monoclinic Cu2CaSiS3Se in No. 8
functional: PBEsol0
calculated minimum vertical band gap: 3.575 eV

monoclinic Sr2BiAsO2Te3 in No. 8
functional: mTASK
calculated minimum vertical band gap: 1.599 eV

tetragonal ordered Mg0.5Zn0.5O in No. 122, (001) biaxial strain, ε = +1.5%
functional: r2SCAN-L
calculated minimum vertical band gap: 2.168 eV
observed: Mg0.5Zn0.5O (alloy, P63mc): band gap = 4.5 eV (film)

monoclinic Bi4SSeTe4 in No. 8
functional: evGW0@PBEsol
calculated minimum vertical band gap: 0.983 eV

trigonal HgMg2S2Te in No. 156
functional: hybrid DFT (HSE06)
calculated minimum vertical band gap: 0.388 eV

monoclinic Ag2HgSiSTe3 in No. 8
functional: PBE0-1/3
calculated minimum vertical band gap: 2.246 eV

Si2N2O in Cmc21, +3.6% shear strain between [100] and [001]
functional: hybrid DFT (HSE06)
calculated minimum vertical band gap: 6.598 eV
E_strain: 3.101 meV atom⁻¹
shear stress σ_s: 2.321 GPa

tetragonal MgGa2Se4 in No. 111, lattice parameters set to MgIn2Se4 values
functional: TPSSh
calculated minimum vertical band gap: 1.565 eV
observed: unstrained MgGa2Se4 (defect chalcopyrite-like, tetragonal, I-4): band gap = 2.96 eV (powder, 300 K, UV-Vis-NIR diffuse reflectance)

cubic BaSrHgSn in No. 216
functional: BEEF-vdW
calculated minimum vertical band gap: 0.588 eV

Cu2Ga4S6IBr in P1, at 3 GPa
functional: hybrid DFT (HSE06)
calculated minimum vertical band gap: 2.363 eV

SrCF in C2/m, -3% biaxial strain in the (001) plane
functional: HSEsol
calculated minimum vertical band gap: 5.203 eV

rhombohedral As2S2Se in No. 160, lattice parameters set to Sb2S2Se values
functional: HSE06+D3(BJ)
calculated minimum vertical band gap: 1.123 eV
hole effective mass (harmonic mean over directions): 0.800 m₀

Ca2NbN3 in C2/c, on the lattice of Sr2NbN3
functional: hybrid DFT (HSE06)
calculated minimum vertical band gap: 3.329 eV

rhombohedral LaAlO3 in No. 167
functional: DFT (r2SCAN)
calculated minimum vertical band gap: 4.457 eV
observed: band gap = 5.6 eV (single crystal, optical measurement)

triclinic C8H9NSe in No. 2, (001) biaxial strain, ε = +1.5%
functional: HSEsol
calculated minimum vertical band gap: 2.858 eV

monoclinic YCuSTe in No. 14, +2.25% [010]/[100] shear strain
functional: DFT (r2SCAN)
calculated minimum vertical band gap: 0.709 eV